Simulation summary

Formula  Space group  Method  Remark  Formation energy per atom [eV atom⁻¹]  experimental value
Li₃Ag₃NAs  P3m1  PBEsol  -  0.06  -
Al₄P₃N  P4̄3m  PBE  -  -0.65  -
NaGeI₃  R3m  PBEsol  -  -0.78  -
ZnSO₄  F4̄3m  MACE-MPA-0 (machine-learned potential)  -  -1.54  ZnSO4 (phase not stated): formation enthalpy -982.8 kJ/mol (298 K, anhydrous)
PdSn4  Ccce  PBE+rVV10L  doubtful: it includes the strain energy of another functional's geometry  -0.28  formation enthalpy -135 kJ/mol
PdCu₄Al₄Sn  Cm  PBE  doubtful: it includes the strain energy of another functional's geometry  -0.26  -
SrSnHf₂O₆  P4/mmm  LDA  doubtful: it includes the strain energy of another functional's geometry  -3.16  -
YInN₂  R3̄m  MACE-MPA-0 (machine-learned potential)  -  -0.73  -